First-principles data

When Mo₂GaC in P6̄m2 is calculated with PBEsol, the longitudinal acoustic velocity (polycrystalline average) is 6.750 km s⁻¹, the S-wave velocity of the polycrystalline material is 3.822 km s⁻¹ and the Debye temperature from elastic constants is 540.9 K.
We ran PBEsol on Ag₂ZnTiS₃Te in Cm and found that its volume is 22.7 Å3/atom.
When AlIn₃NP₃ in Cm is calculated with PET-OMat-S (machine-learned potential), the E_f is -0.26 eV atom⁻¹.
We ran revPBE0 on CsRb2KH4 in Cmmm and found that its volume is 28.9 Å3/atom.
We ran PET-OMat-S (machine-learned potential) on TaCo₂As₂ in P3̄m1 and found that its elastic constant C44 is 46.78 GPa, its isotropic Poisson ratio (VRH) is 0.370, its longitudinal acoustic velocity (polycrystalline average) is 4.752 km s⁻¹, its S-wave velocity of the polycrystalline material is 2.158 km s⁻¹ and its Debye temperature from elastic constants is 292.8 K.
When SrO₂ in Cmcm (under uniaxial strain of +2.25% in the [001] direction, other dimensions fixed) is calculated with r²SCAN+D3(BJ), the strain energy per atom is 4.449 meV per atom and the applied uniaxial stress (σ > 0 for tension) is 3.558 GPa.
When BaMgPd₂Cd₂ in P3̄m1 is calculated with HSE06, the volume is 24.7 Å3/atom.
In experiments on unstrained PbO (P4/nmm), the smallest direct gap is 2.84 eV (300 K, optical absorption). We ran r2SCAN on PbO in Imm2 (+0.8% equibiaxial strain in (001)) and found that its computed smallest valence-to-conduction band gap at the same k-point is 1.923 eV.
When HfNb2TaN4 in P3m1 is calculated with HSE12+SOC, the computed energy gap is 0.00 eV.
When SrPt2Cu3 in P6/mmm is calculated with r2SCAN, the lowest zone-centre optic mode frequency (negative when imaginary) is 71.99 cm^-1.
We ran PBEsol on CrCu5 in Cmmm (remark: not the ground state; without LO-TO splitting) and found that its highest phonon wavenumber at q = 0 (without LO–TO splitting) is 269 cm^-1.
We ran HSE06 on Ca2TiO4 in I4/mmm and found that its computed energy gap is 3.48 eV.